Experiment gives Ba1 Si1 Zn1 (P63/mmc) a volume of 26.90 Å³/atom (diffraction). We ran DFT-PBEsol on Ba1 Si1 Zn1 [P-6m2] and found that its atomic volume is 25.7 Å³/atom.
When Nb4 P1 S4 [I4/mcm] is calculated with DFT-r2SCAN, the magnetic moment per atom is 0.00 Bohr magnetons per atom.
When C5 Hf3 Ta2 [Immm] is calculated with DFT-r2SCAN, the ρ is 13.41 g/cc, the decomposition energy (negative if stable) is 11 meV per atom, the E_coh is 8.26 eV per atom and the density of states at the Fermi energy is 0.23 per eV per atom.
We ran DFT-HSE06 on Bi3SbS6 [Pm] and found that its theoretical energy gap is 1.60 eV.
We ran r²SCAN+U+rVV10 on the (100) facet of Cu1 Ge1 O3 [Pmmn] and found that its surface energy σ is 0.30 J m-2.
We ran DFT-HSE06 on Ba3Sr6Mg6Cu6As4P8 [C2/m] and found that its theoretical smallest valence-to-conduction band separation at the same k-point is 1.61 eV, its theoretical E_g (with SOC) is 1.10 eV, its ρ is 4.36 g/cc and its decomposition energy (negative if stable) is 29 meV per atom.
When N43 Zr32 [P-1] is calculated with DFT-r2SCAN, the magnetic moment per atom is 0.00 Bohr magnetons per atom.
When the (001) surface of NH4Mo3S6·NH3 [P1] is calculated with r²SCAN+rVV10 (remark: may be polar), the surface energy σ is 0.39 J m-2.
When As1 Hf1 Na1 O5 [C2/c] is calculated with DFT-r2SCAN, the ΔE_f is -2.47 eV per atom.
When Al1 Fe2 Hf1 [Fm-3m] is calculated with DFT-r2SCAN, the atomic volume is 14.4 Å³/atom.
We ran r²SCAN+D4 on GaSiSe [P63mc] and found that its ρ is 4.22 g/cc and its decomposition energy (negative if stable) is 3 meV per atom.
When Sr2Nb2SiO7 [P21] is calculated with DFT-r2SCAN, the magnetic moment per atom is 0.00 Bohr magnetons per atom.
We ran r²SCAN+rVV10 on C3 Cl2 Na1 Sc2 Zr2 [R-3m] and found that its atomic volume is 15.2 Å³/atom.
We ran r²SCAN+rVV10 on IrNb3Mo2Te8 [P1] and found that its decomposition energy (negative if stable) is 55 meV per atom and its density of states at the Fermi energy is 0.26 per eV per atom.
When Ga1 In1 Pd1 Yb1 [Pnma] is calculated with DFT-r2SCAN, the bulk elastic modulus is 82 GPa.
We ran r²SCAN+rVV10 on the (001) facet of Al1 P1 Sb2 Sr3 [Cmce] and found that its valence band maximum below the vacuum level is 3.92 eV.
When Al2 Mg1 N4 Si1 [Pmn21] is calculated with r²SCAN+rVV10, the ρ is 3.22 g/cc, the decomposition energy (negative if stable) is 4 meV per atom and the E_coh is 5.71 eV per atom.
We ran r²SCAN+rVV10 on Hf4 Nb8 Sb8 Si12 Te4 Tl1 [Cmmm] and found that its mean specific surface energy of the Wulff polyhedron is 0.65 J m-2, its percentage of total facet area from the dominant form in the equilibrium morphology is 71 %, its flatness of the crystal's equilibrium form is 5.15, its elongation of the equilibrium morphology is 1.01, its sphericity Ψ of the equilibrium particle shape is 0.62 and its energy of formation of a 5 nm nanocrystal is -0.414 eV per atom.
When Al1 Mo6 Si1 [Pm-3] is calculated with RPBE (remark: −1.92 eV and −1.72 eV on other faces), the DFT-RPBE CO adsorption energy is -1.93 eV.
We ran DFT-r2SCAN on C1 O2 Ti6 [P-31m] and found that its ΔE_f is -1.54 eV per atom.
In experiments on Al2O3 (R-3c), the volume is 8.48 Å³/atom (diffraction). We ran r²SCAN+rVV10 on Al2O3 [P-3m1] (no spin) and found that its atomic volume is 10.2 Å³/atom.
We ran r²SCANh on PdIn7V7O28(SO4) [P1] and found that its atomic volume is 13.4 Å³/atom.
When B14 Ba3 [P4/mmm] is calculated with r²SCAN+rVV10, the mean specific surface energy of the Wulff polyhedron is 0.82 J m-2, the percentage of total facet area from the dominant form in the equilibrium morphology is 74 %, the flatness of the crystal's equilibrium form is 5.33, the elongation of the equilibrium morphology is 1 and the energy of formation of a 5 nm nanocrystal is -0.339 eV per atom.
When Mo1 O4 Tl2 [Fd-3m] is calculated with DFT-r2SCAN, the ρ is 7.09 g/cc, the decomposition energy (negative if stable) is 41 meV per atom and the E_coh is 4.64 eV per atom.
When the (210) facet of B2 Ge1 Os5 Ta2 [P4/mbm] is calculated with DFT-PBEsol, the surface energy σ is 3.18 J m-2.
When Na15Au(CN2)8 [Cm] (no spin) is calculated with DFT-r2SCAN, the ΔE_f is -0.49 eV per atom.
We ran r²SCAN+rVV10 on Al8 Bi2 Mg4 Te13 [I-4] and found that its bulk elastic modulus is 32 GPa.
We ran DFT-r2SCAN on Al2 Ga1 In1 P4 [Pmn21] and found that its ρ is 3.48 g/cc, its decomposition energy (negative if stable) is 12 meV per atom and its E_coh is 3.84 eV per atom.
We ran DFT-HSE06 on Ba4 Hf1 O8 Pd2 [Cmmm] and found that its theoretical smallest valence-to-conduction band separation at the same k-point is 2.27 eV, its theoretical E_g (with SOC) is 1.85 eV, its ρ is 6.90 g/cc and its decomposition energy (negative if stable) is 53 meV per atom.
When Cl15 Li31 Mn1 O8 S1 [P4mm] is calculated with DFT-r2SCAN, the bulk elastic modulus is 43 GPa.
We ran DFT-r2SCAN on the (201) facet of Li4 N6 Si2 Sr3 [C2/m] and found that its valence band maximum below the vacuum level is 2.47 eV.
We ran DFT-r2SCAN on the (111) surface of ZrZn3 [Pm-3m] and found that its surface energy σ is 1.48 J m-2.